{"compound": "Rb2Li2SnO4", "space_group": "P-1", "method": "r2SCAN", "mean atomic volume [Å^3/atom]": 16.3}
{"compound": "Sc2Ir3Sn3", "space_group": "P63/mcm, hexagonal", "method": "PBE", "mean atomic volume [Å^3/atom]": 19.7}
{"compound": "CsZnInF6", "space_group": "Imma, orthorhombic", "method": "PBE", "mean atomic volume [Å^3/atom]": 18.2}
{"compound": "ThCo2Ge2", "space_group": "I4/mmm, tetragonal", "method": "PBE", "mean atomic volume [Å^3/atom]": 16.9}
{"compound": "Sc3AlO6", "space_group": "R-3, rhombohedral", "method": "r2SCAN", "mean atomic volume [Å^3/atom]": 11.0}
{"compound": "β-InSe", "method": "vdW-DF3-opt2", "mean atomic volume [Å^3/atom]": 29.7}
{"compound": "CsCuZn2Te3", "space_group": "P42/mmc, tetragonal", "method": "r²SCAN+rVV10", "mean atomic volume [Å^3/atom]": 30.0}
{"compound": "Zn3Mn5O12", "space_group": "P1, triclinic", "method": "PBE", "mean atomic volume [Å^3/atom]": 10.0}
{"compound": "Fe3RhB2", "space_group": "Fmm2, orthorhombic", "method": "r2SCAN", "mean atomic volume [Å^3/atom]": 9.8}
{"compound": "ThPt2Al2", "space_group": "P4/nmm", "method": "r2SCAN", "mean atomic volume [Å^3/atom]": 19.0}
{"compound": "NiCrO3", "space_group": "R3c, rhombohedral", "method": "r²SCAN+rVV10", "mean atomic volume [Å^3/atom]": 9.2}
{"compound": "Fe2OF4", "space_group": "I222, orthorhombic", "method": "r²SCAN+U", "mean atomic volume [Å^3/atom]": 17.6}
{"compound": "CsAuTe", "space_group": "Pmma, orthorhombic", "lab value": "volume = 39.55 Å³/atom (diffraction)", "method": "PBE", "mean atomic volume [Å^3/atom]": 43.0}
{"compound": "TlAlS2", "space_group": "I4/mcm, tetragonal", "method": "r²SCAN+rVV10", "mean atomic volume [Å^3/atom]": 23.2}
{"compound": "Li3Cr2O5", "space_group": "P-1, triclinic", "method": "r²SCAN+U", "mean atomic volume [Å^3/atom]": 8.4}
{"compound": "CrOs", "space_group": "P-3m1, trigonal", "system": "NM calculation", "method": "PBE", "mean atomic volume [Å^3/atom]": 13.3}